β-Sn (space group I4₁/amd, no. 141) was studied in DFT (PBEsol), where its V/N equals 26.9 Å³/atom. In experiments on Sn (I41/amd), the volume is 27.05 Å³/atom (diffraction). Within DFT (PBEsol), Cu3 Mg3 S4 Te2 (space group P3m1, no. 156) (at 1 gigapascals) is found to have a V/N of 21.5 Å³/atom. Within r²SCAN+D3(BJ)-ATM, Lu1 O3 Y1 (space group R32, no. 155) is found to have a V/N of 14.0 Å³/atom. Within r2SCAN meta-GGA, ordered CsO₄I₀.₅Br₀.₅ (space group I4̄m2, no. 119) (ε_biax = +0.5% in the (001) plane) is found to have a V/N of 21.4 Å³/atom. C3 N6 Y2 (space group C2/m, no. 12) (ε_biax = +2.4% in the (001) plane) was studied in DFT (PBEsol), where its V/N equals 13.0 Å³/atom. Cu1 In3 Pd2 (space group P4/mmm, no. 123) was studied in PET-MAD-S 1.6 (machine-learned potential), where its V/N equals 17.2 Å³/atom. Within PET-OMAD-S (machine-learned potential), A15 Nb₃Au is found to have a V/N of 17.3 Å³/atom. Experiment gives it a volume of 17.66 Å³/atom (diffraction). Within PET-OMAD-S (machine-learned potential), La2 Sc1 Si2 (space group Immm, no. 71) is found to have a V/N of 24.8 Å³/atom. As2 Hf1 Mg1 (space group R3̄m, no. 166) was studied in SevenNet-l3i5 (machine-learned potential), where its V/N equals 20.6 Å³/atom. ordered Cs₂AgP₀.₅As₀.₅ (space group Amm2, no. 38) was studied in r2SCAN meta-GGA, where its V/N equals 36.0 Å³/atom. Within DFT (PBEsol), Cl6 Hg1 Na2 Sn1 (space group R3, no. 146) is found to have a V/N of 26.3 Å³/atom. Within r2SCAN meta-GGA, SnAs3 (space group Pmm2) is found to have a V/N of 23.3 Å³/atom.